Lattice constant a: calculated and measured

### C14 NbMn2
| source | value | notes |
|---|---|---|
| measured | 4.87 Å | C14 |
| measured | 4.891 Å | MgZn2 type (C14) |
| measured | 4.89 Å | C14, powder, second phase present, XRD Rietveld |
| LDA | 4.714 Å | calculated |
| PBEsol | 4.753 Å | calculated |
| r2SCAN | 5.028 Å | calculated |

### defect chalcopyrite CdIn2Se4 (I-4)
| source | value | notes |
|---|---|---|
| measured | 5.81 Å | β, 300 K |
| r2SCAN | 5.942 Å | calculated |
| PBEsol | 5.848 Å | calculated |
| PBE | 6.004 Å | calculated |

### KInTe2 (I4/mcm)
| source | value | notes |
|---|---|---|
| measured | 8.598 Å | 296 K, diffraction |
| r2SCAN | 8.733 Å | calculated |
| PBE | 8.796 Å | calculated |
| PBEsol | 8.561 Å | calculated |

### B20 RhSn
| source | value | notes |
|---|---|---|
| measured | 5.12 Å | FeSi type (B20) |
| measured | 5.131 Å | cubic chiral B20 (FeSi type), single crystal, 300 K, single-crystal X-ray diffraction |
| measured | 5.134 Å | cubic chiral B20 (FeSi type) |
| LDA | 5.094 Å | calculated |
| PBEsol | 5.127 Å | calculated |
| r2SCAN | 5.16 Å | calculated |

### CoTa3S6 (P6322)
| source | value | notes |
|---|---|---|
| measured | 5.74 Å | ordered 2s-NbS2 superstructure, X-ray powder diffraction |
| PBEsol | 5.67 Å | calculated |

### Ba2MgUO6 (Fm-3m)
| source | value | notes |
|---|---|---|
| measured | 8.381 Å | experimental value quoted from Galasso |
| PBEsol | 8.344 Å | calculated |
| r2SCAN | 8.391 Å | calculated |

### perovskite-type Sc3BIn
| source | value | notes |
|---|---|---|
| measured | 4.56 Å | diffraction |
| PBEsol | 4.638 Å | calculated |
| PBE | 4.688 Å | calculated |
| r2SCAN | 4.688 Å | calculated |

### BaGeF6 (R-3m)
| source | value | notes |
|---|---|---|
| measured | 7.3 Å | BaSiF6 type |
| PBE | 7.497 Å | calculated |
| r2SCAN | 7.329 Å | calculated |
| HSE06 | 7.379 Å | calculated |

### CsCu4S3 (P4/mmm)
| source | value | notes |
|---|---|---|
| measured | 3.975 Å | - |
| r2SCAN | 3.943 Å | calculated |

### BaCoO2 (P3121)
| source | value | notes |
|---|---|---|
| measured | 5.85 Å | hexagonal, BaZnO2 type |
| LDA | 5.619 Å | calculated |
| HSE06 | 5.889 Å | calculated |
| r2SCAN | 5.854 Å | calculated |

### TiHg (P4/mmm)
| source | value | notes |
|---|---|---|
| measured | 3.009 Å | diffraction |
| measured | 3.01 Å | L1_0 |
| r2SCAN | 2.996 Å | calculated |

### Au2Mn (I4/mmm)
| source | value | notes |
|---|---|---|
| measured | 3.369 Å | tetragonal |
| measured | 3.363 Å | body-centred tetragonal, powder, Debye-Scherrer X-ray diffraction |
| measured | 3.37 Å | MoSi2 type |
| measured | 3.359 Å | C11b |
| PBE | 3.397 Å | calculated |
| PBEsol | 3.339 Å | calculated |
| r2SCAN | 3.383 Å | calculated |